With DD-r²SCANH, we obtain for Ca substituting for Ba in tetragonal BaTiO3 in P4mm (1 in 8) a theoretical maximum bandgap in the neighbourhood of the Fermi energy of 3.619 eV and a theoretical HOMO-LUMO gap of 3.619 eV. In the lab, undoped BaTiO3 (tetragonal, P4mm) shows a band gap of 3.3 eV.
Calculations on Au substituting for Al (6-fold site) in θ-Al2O3 in C2/m (1 in 12) with PBEsol yield a theoretical maximum bandgap in the neighbourhood of the Fermi energy of 1.873 eV and a theoretical HOMO-LUMO gap of 1.559 eV. Measurements on undoped Al2O3 (θ, C2/m) find a band gap of 7.4 eV.
With GW (G0W0@HSE06), we obtain for a $\mathrm{V_{H}}^{×}$ center in Ba1 Bi1 H1 Mg1 in P3m1, #156 (supercell size: 32 atoms) a theoretical maximum bandgap in the neighbourhood of the Fermi energy of 0.959 eV and a theoretical HOMO-LUMO gap of 0.762 eV.
Calculations on MgSeO4 in Pnma with SOGGA11 yield a theoretical maximum bandgap in the neighbourhood of the Fermi energy of 3.955 eV and a theoretical HOMO-LUMO gap of 3.955 eV.
With DSH, we obtain for BaZrO3 in R-3c a theoretical maximum bandgap in the neighbourhood of the Fermi energy of 5.885 eV and a theoretical HOMO-LUMO gap of 5.885 eV. In experiments on BaZrO3 (Pm-3m), the band gap is 4.93 eV (powder, diffuse reflectance).
Calculations on a $\mathrm{Pb_{As}}$ center (site 2 of 2) in As3 Cs2 in Fmmm, #69 (on 1 of 18 sublattice sites) with DD-RSH-CAM yield a theoretical maximum bandgap in the neighbourhood of the Fermi energy of 0.905 eV, a theoretical HOMO-LUMO gap of 0.905 eV, a total magnetization of the cell of 1 μB and a largest local spin magnetic moment μ$_{spin}$ of 0.158 μB.
With HISS, we obtain for a $\mathrm{Ge_{Mg}}$ center (site 1 of 2) in Mg$_3$V$_2$O$_8$ (magnesium orthovanadate) in Cmce, #64 (on 1 of 6 sublattice sites) (remark: doubtful) a theoretical maximum bandgap in the neighbourhood of the Fermi energy of 3.070 eV. In the lab, undoped Mg3V2O8 (Cmce) shows an optical gap of 3.85 eV (fundamental absorption boundary, optical absorption).
With HSE03, we obtain for Cd2 Hg2 Mg1 S5 in Imm2, #44 a theoretical maximum bandgap in the neighbourhood of the Fermi energy of 1.353 eV and a theoretical HOMO-LUMO gap of 1.353 eV.
Calculations on AlN in F-43m with optB88-vdW yield a theoretical maximum bandgap in the neighbourhood of the Fermi energy of 3.488 eV and a theoretical HOMO-LUMO gap of 3.488 eV. Experiment gives it a band gap of 5.4 eV (zincblende, 298 K).
Calculations on a $\mathrm{V_{O}}^{×}$ center (site 1 of 8) in Ge2 Hf1 O8 Zr1 in Pm, #6 (supercell size: 24 atoms) with PBEsol0 yield a theoretical maximum bandgap in the neighbourhood of the Fermi energy of 3.450 eV and a theoretical HOMO-LUMO gap of 3.450 eV.
With HSE06, we obtain for Cl substituting for Se in Cu3NbSeTe3 in R3m (1 in 4) a theoretical maximum bandgap in the neighbourhood of the Fermi energy of 1.347 eV and a theoretical HOMO-LUMO gap of 0.000 eV.
Calculations on Ag substituting for Ca in CaMgSc4O8 in R3m (1 in 4) with PBEsol yield a theoretical maximum bandgap in the neighbourhood of the Fermi energy of 2.312 eV and a theoretical HOMO-LUMO gap of 0.391 eV.
With HSE06, we obtain for a $\mathrm{Sn_{Sb}}$ center in Ba3 Cs2 Cu2 S10 Sb2 in P$\bar{1}$, #2 (on 1 of 4 sublattice sites) a theoretical maximum bandgap in the neighbourhood of the Fermi energy of 1.808 eV, a theoretical HOMO-LUMO gap of 0.387 eV, a total magnetization of the cell of 1 μB and a largest local spin magnetic moment μ$_{spin}$ of 0.176 μB.
With DD-RSH-CAM, we obtain for NaSe2 in I-42d a theoretical maximum bandgap in the neighbourhood of the Fermi energy of 2.558 eV and a theoretical HOMO-LUMO gap of 2.558 eV.
Calculations on Mn substituting for Co in AuCoS2 in R-3m (1 in 7) with HSE06 yield a theoretical maximum bandgap in the neighbourhood of the Fermi energy of 0.442 eV, a theoretical HOMO-LUMO gap of 0.442 eV, a total magnetization of the cell of 4 μB and a largest local spin magnetic moment μ$_{spin}$ of 3.866 μB.
Calculations on B1 P12 Pt6 Si17 in P1, #1 with HSE06 yield a theoretical maximum bandgap in the neighbourhood of the Fermi energy of 0.891 eV and a theoretical HOMO-LUMO gap of 0.000 eV.
Calculations on a $\mathrm{Be_{Zn}}$ center in ZnTe (zinc telluride) (on 1 of 16 sublattice sites) with PBEsol yield a theoretical maximum bandgap in the neighbourhood of the Fermi energy of 1.365 eV and a theoretical HOMO-LUMO gap of 1.365 eV. When undoped ZnTe (cubic, F-43m) is measured, the band gap is 2.26 eV (300 K).
Calculations on ordered Sn$_{0.25}$Ge$_{0.125}$Si$_{0.625}$ in Cmm2, #35 with HSE06@PBE yield a theoretical maximum bandgap in the neighbourhood of the Fermi energy of 0.659 eV and a theoretical HOMO-LUMO gap of 0.659 eV.
With DSH, we obtain for a $\mathrm{Hg_{Te}}^{×}$ center in Hg1 K1 Na1 Te2 in I$\bar{4}$m2, #119 (supercell size: 25 atoms) a theoretical maximum bandgap in the neighbourhood of the Fermi energy of 1.376 eV and a theoretical HOMO-LUMO gap of 1.376 eV.
With HSE06, we obtain for MgO$_2$ (magnesium peroxide) in Pa$\bar{3}$, #205 a theoretical maximum bandgap in the neighbourhood of the Fermi energy of 6.220 eV and a theoretical HOMO-LUMO gap of 6.220 eV. In experiments on MgO2 (Pa-3), the optical gap is 4.41 eV (nanostructure, UV-Vis absorption).
With B3LYP, we obtain for a $\mathrm{Mo_{W}}^{×}$ center (next to 6 S) in Mo1 S2 Se2 W1 in P$\bar{6}$m2, #187 (supercell size: 36 atoms) a theoretical maximum bandgap in the neighbourhood of the Fermi energy of 1.260 eV and a theoretical HOMO-LUMO gap of 1.260 eV. When Mo1 S2 Se2 W1 (alloy, P63/mmc) is measured, the optical gap is 1.74 eV (nanostructure, UV-Vis absorbance).
With r2SCAN, we obtain for a $\mathrm{V_{Te}}^{×}$ center (site 3 of 4) in Cu1 Ga5 Te8 in C2, #5 (supercell size: 42 atoms) a theoretical maximum bandgap in the neighbourhood of the Fermi energy of 0.498 eV and a theoretical HOMO-LUMO gap of 0.498 eV.
With HSE06+D3(BJ), we obtain for a $\mathrm{Li_{i}}^{×}$ center in ordered Sn$_{0.8}$Ge$_{0.2}$Se$_2$ in P$\bar{3}$m1, #164 (supercell size: 45 atoms) a theoretical maximum bandgap in the neighbourhood of the Fermi energy of 0.703 eV and a theoretical HOMO-LUMO gap of 0.000 eV.
With HSE06, we obtain for a $\mathrm{B_{Si}}$ center in C4 Hf2 Si1 Zr1 in P3m1, #156 (on 1 of 4 sublattice sites) a theoretical maximum bandgap in the neighbourhood of the Fermi energy of 0.752 eV, a theoretical HOMO-LUMO gap of 0.752 eV, a total magnetization of the cell of 1 μB and a largest local spin magnetic moment μ$_{spin}$ of 0.302 μB.
With HSE06, we obtain for Cu2 Hg1 Se4 Si1 in I$\bar{4}$2m, #121 a theoretical maximum bandgap in the neighbourhood of the Fermi energy of 0.928 eV and a theoretical HOMO-LUMO gap of 0.928 eV.
Calculations on Bi2 Br1 S4 Sc1 in C2/m, #12 with HSE12s (remark: doubtful: the step to a band edge, which was taken from another method's bands, may not hold here) yield a theoretical maximum bandgap in the neighbourhood of the Fermi energy of 2.809 eV and a theoretical HOMO-LUMO gap of 2.809 eV.
With r²SCAN+D4, we obtain for a $\mathrm{V_{Cs}}^{×}$ center (8-fold site) in Cd1 Cl5 Cs3 in I4/mcm, #140 (supercell size: 36 atoms) a theoretical maximum bandgap in the neighbourhood of the Fermi energy of 4.595 eV and a theoretical HOMO-LUMO gap of 0.000 eV.
Calculations on CdAs$_2$ (cadmium diarsenide) in I4$_1$22, #98 with PBEsol yield a theoretical maximum bandgap in the neighbourhood of the Fermi energy of 0.263 eV and a theoretical HOMO-LUMO gap of 0.263 eV. As measured, it has a band gap of 1.0 eV (tetragonal).
Calculations on a neutral Pb-on-Sn antisite (next to 1 Se and 5 Te) in Pb2SnSeTe2 in P1 (24-atom cell) with optB88-vdW (remark: doubtful: the cells may differ in a second way, such as a distortion that only some of them made, so their differences needn't come from the stated change) yield a theoretical maximum bandgap in the neighbourhood of the Fermi energy of 0.258 eV and a theoretical HOMO-LUMO gap of 0.258 eV.
With r²SCAN+rVV10+SOC, we obtain for a $\mathrm{B_{Si}}$ center in chalcopyrite cadmium silicon phosphide (x_B = 10%) a theoretical maximum bandgap in the neighbourhood of the Fermi energy of 1.460 eV and a theoretical HOMO-LUMO gap of 0.000 eV. When undoped CdSiP2 (I-42d) is measured, the band gap is 2.2 eV.
Calculations on a $\mathrm{Ag_{Sr}}$ center in Sr$_2$SnO$_4$ (strontium orthostannate) in P4$_2$/ncm, #138 (on 1 of 8 sublattice sites) with HSE03 yield a theoretical maximum bandgap in the neighbourhood of the Fermi energy of 2.072 eV, a theoretical HOMO-LUMO gap of 0.498 eV, a total magnetization of the cell of 1 μB and a largest local spin magnetic moment μ$_{spin}$ of 0.303 μB. In the lab, undoped Sr2SnO4 (Cmce) shows an optical gap of 4.6 eV (roughly, at an unstated temperature, by optical absorption).
With v2-sregTM, we obtain for Pd1 S3 Si1 in C2/m, #12 a theoretical maximum bandgap in the neighbourhood of the Fermi energy of 1.247 eV and a theoretical HOMO-LUMO gap of 1.247 eV.